First-principles data

Within r2SCAN+rVV10, NaNd2Co2Si2 in I4/mmm is found to have a bulk elastic modulus of 33 GPa.
LiF was studied in r²SCAN, where its bulk elastic modulus equals 78 GPa. In experiments on LiF (Fm-3m), the bulk modulus is 70.4 GPa (298 K, ultrasonic pulse superposition).
Zr3Mo2Ga3B in No. 193 was studied in GGA-PBEsol, where its bulk elastic modulus equals 166 GPa.
Rh2InSn2 in No. 164 was studied in r²SCAN, where its bulk elastic modulus equals 130 GPa.
Within r2SCAN+rVV10, Sn2SbTe in P4/nmm is found to have a bulk elastic modulus of 52 GPa.
Within r2SCAN+rVV10, GaS in P42/m is found to have a bulk elastic modulus of 17 GPa. In the lab, GaS (P63/mmc) shows a bulk modulus of 37 GPa.
Sr3Cu2In3 in C2/m was studied in r²SCAN, where its bulk elastic modulus equals 36 GPa.
Cs2Sb2TeS3 in No. 2 was studied in r2SCAN+rVV10, where its bulk elastic modulus equals 15 GPa.
ordered Bi2Se2.5S0.5 in No. 12 was studied in r2SCAN+rVV10, where its bulk elastic modulus equals 34 GPa.
Within GGA-PBEsol, LuAuAl2 in No. 123 is found to have a bulk elastic modulus of 102 GPa.
Within r2SCAN+rVV10, TiSeS in No. 164 is found to have a bulk elastic modulus of 39 GPa.
Ag2CdGeTeSe3 in No. 8 was studied in r2SCAN+rVV10, where its bulk elastic modulus equals 47 GPa.
Within r2SCAN+rVV10, Tl2Ag2HfTe4 in No. 132 is found to have a bulk elastic modulus of 24 GPa.
Within r²SCAN, Hf3Os2Bi2 in No. 139 is found to have a bulk elastic modulus of 60 GPa.
Within r2SCAN+rVV10, NaSr4Cu2Si2Cl3 in No. 166 is found to have a bulk elastic modulus of 38 GPa.
Within r²SCAN, anticotunnite Li2O is found to have a bulk elastic modulus of 80 GPa. As measured, Li2O (Pnma) has a bulk modulus of 188 GPa (anti-cottunite).